Q: What does DFT-r2SCAN give for Ag3Fr2Cl5 (C2/m, no. 12)?
A: The formation enthalpy is -1.27 eV atom⁻¹.

Q: What does DFT-PBEsol give for Sn2CSi (R3m, no. 160)?
A: The formation enthalpy is 0.50 eV atom⁻¹.

Experimentally, BaSi2 (Pnma) has a formation enthalpy of -140 kJ/mol (powder, Knudsen effusion vapour pressures).
Task: estimate the PET-MAD-S 1.6 (machine-learned potential) result for BaSi2 (P6_3mc, no. 186).
Answer: formation enthalpy -0.37 eV atom⁻¹

Task: estimate the DFT-PBEsol result for Cu2Ba2STe2 (C2/m, no. 12).
Answer: formation enthalpy -1.13 eV atom⁻¹

Q: What does BLYP give for AlInPSb (Cm) (remark: doubtful: it includes the strain energy of another functional's geometry)?
A: The formation enthalpy is -0.39 eV atom⁻¹.

Q: What does RPA@r2SCAN give for Ti2NbIn (P4/mmm)?
A: The formation enthalpy is -0.16 eV atom⁻¹.

Q: What does DFT (LDA) give for WK2RbS4 (I-42m, no. 121)?
A: The formation enthalpy is -1.05 eV atom⁻¹.

Q: What does DFT (LDA) give for Sc4AlN5 (I4/m) (remark: doubtful: it includes the strain energy of another functional's geometry)?
A: The formation enthalpy is -2.18 eV atom⁻¹.

Q: What does mBEEF give for MoHfS3Te (P3m1, no. 156) (remark: doubtful: it includes the strain energy of another functional's geometry)?
A: The formation enthalpy is -0.84 eV atom⁻¹.

Task: estimate the RPA@r2SCAN result for Ti2LiC (R3m, no. 160).
Answer: formation enthalpy -0.34 eV atom⁻¹

Q: What does MACE-MPA-0 (machine-learned potential) give for Ga2AlSb3 (Cm)?
A: The formation enthalpy is -0.17 eV atom⁻¹.

Q: What does PET-OMat-S (machine-learned potential) give for PtRh3Mo4 (Cmm2, no. 35)?
A: The formation enthalpy is -0.25 eV atom⁻¹.

Q: What does SCAN give for AgCuAu6Sc4 (I4mm, no. 107) (remark: doubtful: it includes the strain energy of another functional's geometry)?
A: The formation enthalpy is -0.88 eV atom⁻¹.

Q: What does DFT-HSE06 give for ZnSr4 (I4/m, no. 87)?
A: The formation enthalpy is -0.03 eV atom⁻¹.

Task: estimate the PET-MAD-S 1.6 (machine-learned potential) result for CsScTe2 (P63/mmc).
Answer: formation enthalpy -1.51 eV atom⁻¹

Task: estimate the DFT-r2SCAN result for TiIn2F6 (C2/m, no. 12) (remark: doubtful: it includes the strain energy of another functional's geometry).
Answer: formation enthalpy -2.90 eV atom⁻¹

Task: estimate the vdW-DF2 result for MgK2GeTe4 (I-42m, no. 121).
Answer: formation enthalpy -0.79 eV atom⁻¹

Task: estimate the DFT-PBEsol result for Sc3YC2Te2 (P3m1, no. 156).
Answer: formation enthalpy -0.91 eV atom⁻¹

Task: estimate the PET-OMAD-S (machine-learned potential) result for Rh4TiIn3 (P4/mmm, no. 123).
Answer: formation enthalpy -0.56 eV atom⁻¹

Q: What does rVV10 give for Cd2Ca3P4 (C2/m, no. 12) (remark: doubtful: it includes the strain energy of another functional's geometry)?
A: The formation enthalpy is -0.78 eV atom⁻¹.

Q: What does r2SCAN+D3(BJ) give for LaAuAs (P63/mmc)?
A: The formation enthalpy is -1.13 eV atom⁻¹.

Q: What does BLYP give for Al2Y2Se (R-3m, no. 166) (remark: doubtful: it includes the strain energy of another functional's geometry)?
A: The formation enthalpy is -1.06 eV atom⁻¹.

Q: What does MS-B86bl give for FeReB2 (Amm2, no. 38)?
A: The formation enthalpy is -0.20 eV atom⁻¹.

Task: estimate the DFT-r2SCAN result for ZnNaRbO2 (C2/m, no. 12).
Answer: formation enthalpy -1.44 eV atom⁻¹